Benchmark for Rb2CO3 (P21/c)

Density
- calculated, r²SCAN+rVV10: 3.71 g/cm³
- calculated, DFT-r2SCAN: 3.56 g/cm³
- measured: 3.5 g/cm³

Formation energy
- calculated, rVV10: -1.866 eV/atom
- calculated, vdW-DF-cx: -1.842 eV/atom
- calculated, optB88-vdW: -1.925 eV/atom
- calculated, BEEF-vdW: -1.783 eV/atom
- calculated, vdW-DF2: -1.908 eV/atom
- calculated, DFT-HSE06: -1.787 eV/atom
- calculated, PBE0: -1.798 eV/atom
- calculated, MS2: -1.764 eV/atom
- calculated, vdW-DF3-opt2: -1.886 eV/atom
- calculated, LAK: -1.92 eV/atom
- calculated, DFT-PBEsol: -1.806 eV/atom
- calculated, DFT (LDA): -2.007 eV/atom
- calculated, DFT-r2SCAN: -1.885 eV/atom
- calculated, DFT-PBE: -1.743 eV/atom
- measured: -269.6 kcal/mol, or -1.949 eV/atom (formation enthalpy, 298 K)
- measured: -1136 kJ/mol, or -1.9623 eV/atom (formation enthalpy, 298 K)
- measured: -1133 kJ/mol, or -1.957 eV/atom (formation enthalpy, 298 K)
- measured: -1128 kJ/mol, or -1.9485 eV/atom (formation enthalpy, 298 K)

Volume
- calculated, B3LYP: 19.42 Å³/atom
- calculated, DFT-PBE: 19.37 Å³/atom
- calculated, DFT (LDA): 16.29 Å³/atom
- calculated, DFT-r2SCAN: 17.98 Å³/atom
- calculated, vdW-DF-cx: 17.79 Å³/atom
- calculated, BEEF-vdW: 19.39 Å³/atom
- calculated, DFT-HSE06: 18.74 Å³/atom
- calculated, DFT-PBEsol: 17.98 Å³/atom
- calculated, r²SCAN0: 17.79 Å³/atom
- calculated, optB88-vdW: 17.59 Å³/atom
- calculated, PET-MAD (a learned potential that was trained on r²SCAN), at its own relaxed structure and not DFT's: 18.11 Å³/atom
- calculated, PBE0: 18.75 Å³/atom
- calculated, MS2: 18.14 Å³/atom
- calculated, revPBE+D3: 18.7 Å³/atom
- measured: 17.97 Å³/atom (diffraction)
- measured: 17.98 Å³/atom (diffraction)

Static dielectric constant
- calculated, DFT-r2SCAN: 6.39
- measured: 4.87 (298 K, at 5 kHz)
- measured: 6.7 (292 K, at 0.167 MHz)